Computed values

Calculations on the yttrium scandium indium nitride Y2ScInN4 in Cm (+2% biaxial strain in the (001) plane) with r2SCAN yield a lowest ω_opt(Γ) (< 0 if imaginary) of 90.96 cm^-1, a ⟨ε_∞⟩ of 8.347 and a long-wavelength index of refraction (isotropic average) of 2.889.
Calculations on the strontium titanium nitride SrTiN2 in P4/nmm with PBEsol (remark: doubtful) yield an electron effective mass of 0.21 m0.
With PBE, we obtain for InGa2AlAs4 in R3m (-3% uniaxial strain along [0001], other dimensions held) (remark: doubtful: the gap is so narrow that the bands may be inverted) an electron effective mass of 0.03 m0.
With r2SCAN, we obtain for ordered Sn0.75Si0.25O2 in Immm an atomic volume of 11.0 Å³ per atom.
With PET-OMAD-S (machine-learned potential), we obtain for ordered In0.5Al0.5Bi in P3m1 a G_VRH of 15.72 GPa, a VRH-averaged elastic modulus E of 41.38 GPa, a c11 of 58.80 GPa, a c12 of 29.43 GPa, a c13 of 22.89 GPa and a c33 of 70.16 GPa.
With LDA, we obtain for the hafnium platinum telluride HfPtTe4 in P2/m an atomic volume of 26.7 Å³ per atom.
Calculations on Nb2S2SeTe in P3m1 (P3m1 order with 23% unlike pairs) with PBE+D3(BJ) yield a lattice constant a of 3.393 Å, a unit-cell edge length c of 12.46 Å, a mass per unit volume of 6.104 g cm⁻³ and an average nearest-neighbor distance of 2.561 Å.
With PBE, we obtain for hafnium(IV) oxide in P42/nmc (-1% biaxial strain in the (001) plane) a calculated E_g (direct) of 4.762 eV. Experimentally, unstrained HfO2 (monoclinic, P21/c) has a smallest direct gap of 5.61 eV (powder, 300 K, diffuse reflectance).
With PBE, we obtain for ordered Mg0.5Zn0.5O in Pmn21 (-2.4% uniaxial strain along [001]) a strain energy of 2.440 meV atom⁻¹ and a stress along the uniaxial loading direction (positive for tension) of -2.579 GPa.
Calculations on MgCa2H4As2O10 in P-1 with PBEsol yield a formation energy of -1.95 eV/atom.
With PBE, we obtain for half-Heusler FeTaSb an electron effective mass of 0.35 m0.
With r2SCAN, we obtain for the lutetium indium gallium selenide Lu2InGaSe6 in P-3m1 (on the lattice of Sc2InGaSe6) an average nearest-neighbor distance of 2.674 Å and a ⟨d⟩ from the Lu site to its 5 NNs of 2.621 Å.
With LDA, we obtain for NiHg4 in Im-3m (remark: without LO-TO splitting) a maximum zone-center phonon frequency (no LO-TO splitting) of 234 cm^-1.
Calculations on a 2D sheet of WSeTe (+1.6% biaxial strain in its plane) with PBE (remark: doubtful) yield an ionization energy of 5.33 eV.
With PBEsol, we obtain for the cesium lanthanum chloride CsLaCl4 in R-3m a c33 of 30.77 GPa and a c44 of 12.83 GPa.
With PBE, we obtain for cubic strontium titanium trioxide (+2% biaxial strain in the (111) plane) (remark: without LO-TO splitting) a maximum zone-center phonon frequency (no LO-TO splitting) of 493 cm^-1. In the lab, unstrained SrTiO3 (cubic perovskite, Pm-3m) shows a highest zone-centre phonon of 546.1 cm⁻¹ (single crystal, 300 K, FTIR reflectivity).